With PET-OMat-S (machine-learned potential), we obtain for GeSiO4 (Ima2) (at 6 GPa) a volume of 15.3 Å³/atom.
With PBE+D3(BJ), we obtain for HfTaSe4 (P2/m) (-2.4% biaxial strain in the (100) plane) a calculated band gap of 0.00 eV.
Calculations on double perovskite Ba₂LuTaO₆ with HSE06 yield a calculated band gap of 5.00 eV.
Calculations on TiW (P2₁/m) with rev-vdW-DF2 yield a volume of 16.0 Å³/atom.
Calculations on Na2NbSbO6 (R-3) (R-3 order with 100% unlike pairs) with MACE-MPA-0 (machine-learned potential) yield a transverse speed of sound in a polycrystal of 2.817 km/s and an elastic Debye temperature of 392.0 K.
Calculations on PbZnTe₂ (P4̄m2) with PBE+D3 (remark: doubtful: the gap is so narrow that the bands may be inverted) yield a mean electron effective mass of 0.23 m_e.
Experimentally, CuAl0.5Ga0.5O2 (alloy, R-3m) has a band gap of 2.84 eV (optical absorption). With HSE06, we obtain for Cu₂GaAlO₄ (P3̄m1) a calculated band gap of 2.70 eV.
Calculations on MgZnSe₂ (R3m) ([112̄0] axis strained uniaxially by +0.5%) with HSE06@PBE yield a calculated smallest direct gap of 2.616 eV.
Calculations on SrCaAl2O6 (P4/mmm) (at 3 GPa) with PET-OMat-S (machine-learned potential) yield a volume of 10.7 Å³/atom.
Experiment gives AuZr2 (I4/mmm) a volume of 20.52 Å³/atom (diffraction). Calculations on AuZr₂ (I4/mmm) with PBE yield a volume of 21.3 Å³/atom.
With PBEsol, we obtain for SrSc₂TiO₆ (P4/mmm) (remark: doubtful: the gap is so narrow that the bands may be inverted) a mean electron effective mass of 1.08 m_e.
With PBE+D3(BJ), we obtain for Mg₂ZnCl₆ (C2/m) ((100) in-plane biaxial strain of +2%, no out-of-plane cell relaxation) a lowest optical phonon at the zone centre (negative if imaginary) of 78.77 cm⁻¹, a mean electronic relative permittivity of 3.017 and a long-wavelength refractive index (mean over directions) of 1.737.
Calculations on cubic Ag2O (Pn-3m) with r²SCAN+D3(BJ) yield an elastic constant C11 of 87.70 GPa, an elastic constant C12 of 87.67 GPa and an elastic constant C44 of -2.39 GPa.
As measured, unstrained CuInO2 (R-3m) has a = 3.292, c = 17.388 Å (diffraction). With PBE, we obtain for delafossite CuInO2 (R-3m) (-0.8% biaxial strain in the (10-10) plane) a lattice constant a of 3.374 Å, a lattice constant c of 17.38 Å, a density of 6.167 g/cm³, a mean distance to the nearest neighbour of 1.932 Å, a shortest distance from In to its first shell of neighbours of 2.203 Å and a longest distance from In to its first shell of neighbours of 2.218 Å.
Calculations on Hf2ZrTiO8 (P-42m) (-4.5% biaxial strain in the (001) plane) with PBE yield a mean electron effective mass of 2.57 m_e.
With LDA, we obtain for MgGeP2 (I-42d) a volume of 21.5 Å³/atom.
With HSEsol, we obtain for a two-dimensional crystal of MoSSe (remark: doubtful) an ionization energy of 6.51 eV.
With PBE, we obtain for Fe₆SnAs (P6̄m2) (-2% (0001) biaxial strain) a density of states within about 0.2 eV of the Fermi level of 0.643 states/eV per atom, a spin polarisation near the Fermi level of -7.52 %, a largest spin moment on one atom of 2.396 μB, an energy relative to the unstrained cell of 8.383 meV/atom and a mean in-plane stress, positive in tension of -5.192 GPa.
Calculations on InGa₂Al₃N₆ (P3m1) with HSE06@PBE yield a calculated band gap of 2.19 eV.
With PET-OMAD-S+D3(BJ) (machine-learned potential), we obtain for Mg₂Cd₂SeTe₃ (Fmm2) ((001) in-plane biaxial strain of +2.4%, no out-of-plane cell relaxation) an energy relative to the unstrained cell of 9.621 meV/atom and a mean in-plane stress, positive in tension of 1.989 GPa.
As measured, CdTe (F-43m) has a volume of 34.01 Å³/atom (diffraction). Calculations on zinc-blende CdTe with optB88-vdW yield a volume of 36.1 Å³/atom.
Calculations on ZrMoN2 (P-3m1) (+3% biaxial strain in the (11-20) plane, other dimensions held) with PET-OMat-S (machine-learned potential) yield an energy relative to the unstrained cell of 38.95 meV/atom and a mean in-plane stress, positive in tension of 17.61 GPa.
With WC, we obtain for a sheet of Mo2SSe3 (+2% uniaxial strain in its plane, at right angles to a shortest lattice vector) a calculated band gap of 1.53 eV.
Experiment gives Fe3Sn (P63/mmc) a saturation moment per atom of 1.7 μB (single crystal, 2 K, SQUID magnetometry). Calculations on D019 Fe₃Sn with LDA yield a net magnetic moment of 1.64 μB/atom.
With PBEsol, we obtain for WSe₃ (P4/nmm) an elastic constant C11 of 71.90 GPa, an elastic constant C12 of 48.46 GPa, an elastic constant C13 of 6.15 GPa, an elastic constant C33 of 11.12 GPa and an elastic constant C44 of -1.88 GPa.
Calculations on MgZnO₂ (R3m) (+1.5% (0001) biaxial strain) with WC yield a lowest optical phonon at the zone centre (negative if imaginary) of 129.0 cm⁻¹.
Calculations on La2HgGeO6 (P4/mmm) with PBEsol yield a volume of 13.6 Å³/atom.
Calculations on AgCuBr₂ (P4̄m2) with PBE+D3(BJ) yield a formation energy of -0.29 eV/atom.
With PW91, we obtain for SrLaCoO4 (Cmcm) a density of states within about 0.4 eV of the Fermi level of 0.464 states/eV per atom and a spin polarisation near the Fermi level of -52.12 %.
With GFN1-xTB (tight binding), we obtain for h-BN (P63/mmc) (-1% uniaxial strain along [1-100]) (remark: doubtful) a hole mass (harmonic mean over directions) of 1.242 m_e.
Calculations on Y₂AsPS₈ (I4̄m2) with vdW-DF-cx yield a formation energy of -1.00 eV/atom.
Calculations on SiSn (P6₃mc) (P = 8 GPa) with HSE06@PBE yield a calculated band gap of 0.94 eV.